Task: estimate the SevenNet-l3i5 (machine-learned potential) result for AgF2H [R-3m, #166].
Answer: lowest optical phonon at the zone centre (negative if imaginary) 78.70 cm⁻¹

Q: What does PBEsol give for Co6Ge5PtZr [P-6m2, #187]?
A: The density is 9.890 g/cm³, the mean distance to the nearest neighbour is 2.443 Å, the lattice constant a is 4.950 Å, the lattice constant c is 7.938 Å and the mean distance from the Pt site to its 6 nearest neighbours is 2.524 Å.

Q: What does LDA give for Sr2TiPbO6 [P4/mmm] (at 7.5 GPa)?
A: The computed band gap is 1.88 eV.

Q: What does LAK give for HO3Ta [R-3c, #167]?
A: The formation energy is -2.26 eV/atom.

Task: estimate the PET-OMAD-S (machine-learned potential) result for InSb [C2/m, #12].
Answer: volume 26.2 Å³/atom
In experiments on InSb (F-43m), the volume is 34.12 Å³/atom (diffraction).

Task: estimate the r²SCAN+rVV10 result for O4TaV [P-421m, #113] (non-spin-polarized) (remark: doubtful: it includes the strain energy of another functional's geometry).
Answer: energy relative to the ferromagnetic start 993.6 meV per V atom

Task: estimate the SevenNet-0 (machine-learned potential) result for HgSnSeTe [Ima2].
Answer: volume 30.0 Å³/atom

Q: What does GFN1-xTB (tight binding) give for a nanosheet of zirconium disulfide (ZrS2) (uniaxial ε = +0.75% along the shortest lattice translation) (remark: without LO-TO splitting)?
A: The highest zone-center phonon frequency is 281 cm-1.

Task: estimate the HSE06@PBE result for a sheet of In2Ga2SSe3 (+0.75% biaxial strain in its plane).
Answer: computed smallest direct gap 2.530 eV

Q: What does PBE give for Al2Ga3N6Sc [Cm, #8]?
A: The volume is 11.8 Å³/atom.

Task: estimate the RPBE result for YPb3 [Pm-3m] (remark: without LO-TO splitting).
Answer: highest zone-center phonon frequency 110 cm-1

Task: estimate the r2SCAN result for AlO3Ti [R3c, #161] (remark: doubtful: it includes the strain energy of another functional's geometry).
Answer: formation energy -3.16 eV/atom

Task: estimate the PBEsol result for In3Ga2AlP6 [P3m1] (+1.2% biaxial strain in the (0001) plane).
Answer: volume 23.2 Å³/atom

Q: What does PBE give for ordered Cd0.2Zn0.8S [I-4m2, #119]?
A: The density is 4.171 g/cm³, the mean distance to the nearest neighbour is 2.383 Å, the lattice constant a is 3.906 Å, the lattice constant c is 27.89 Å and the mean distance from the S site to its 4 nearest neighbours is 2.401 Å.

Task: estimate the MACE-MPA-0 (machine-learned potential) result for OZr3 [P6322, #182] ((10-10)-plane biaxial strain: +0.5%).
Answer: volume 18.4 Å³/atom
In the lab, unstrained OZr3 (R-3c) shows a volume of 17.83 Å³/atom (diffraction).

Task: estimate the PBE result for HfSiO4 [I41/amd] (+1.2% uniaxial strain along [100]).
Answer: lattice constant c 5.993 Å, density 6.713 g/cm³, mean distance to the nearest neighbour 1.723 Å, shortest distance from O to its first shell of neighbours 1.640 Å, longest distance from O to its first shell of neighbours 1.641 Å and mean transverse strain -0.197 %
Measurements on unstrained HfSiO4 (tetragonal, I41/amd) find a density of 7 g/cm³ (298 K). Measurements on unstrained HfSiO4 (zircon type (hafnon), I41/amd) find c = 5.967 Å (synthetic).

Task: estimate the SevenNet-l3i5 (machine-learned potential) result for ordered In0.5Ga0.5N [P3m1, #156] ((0001)-plane biaxial strain: -1%).
Answer: lowest optical phonon at the zone centre (negative if imaginary) 107.7 cm⁻¹

Q: What does PBE give for cupric oxide (CuO) [P63mc, #186]?
A: The volume is 11.8 Å³/atom.
Experimentally, CuO (C2/c) has a volume of 10.13 Å³/atom (diffraction).

Q: What does PBEsol give for AgBiO2 [R-3m, #166]?
A: The density is 7.984 g/cm³, the mean distance to the nearest neighbour is 2.121 Å, the lattice constant a is 3.645 Å, the lattice constant c is 18.92 Å and the mean distance from the Bi site to its 6 nearest neighbours is 2.384 Å.

Task: estimate the r²SCAN+D3(BJ) result for ordered W0.5Mo0.5S0.25Se1.75 [Pm, #6] ((001)-plane biaxial strain: +3%).
Answer: hole mass (harmonic mean over directions) 0.725 m_e, energy relative to the unstrained cell 25.42 meV/atom and mean in-plane stress, positive in tension 6.538 GPa

Task: estimate the B3LYP result for shandite Ni3Pb2S2 ((0001)-plane biaxial strain: -1%).
Answer: computed band gap 0.00 eV

Task: estimate the PBE result for ordered In0.4Al0.6N [R-3m, #166] (ε_biax = +2.4% in the (0001) plane, all other strains zero).
Answer: mean distance to the nearest neighbour 2.166 Å, shortest distance from N to its first shell of neighbours 2.121 Å and longest distance from N to its first shell of neighbours 2.330 Å

Task: estimate the PBE+U result for CrGd2O7Sb [Imma, #74].
Answer: formation energy -3.00 eV/atom

Q: What does PBEsol+D3 give for Ba2N2Zn [I4/mmm, #139] ((100)-plane biaxial strain: -2%) (remark: doubtful: the gap is so narrow that the bands may be inverted)?
A: The hole mass (harmonic mean over directions) is 0.643 m_e.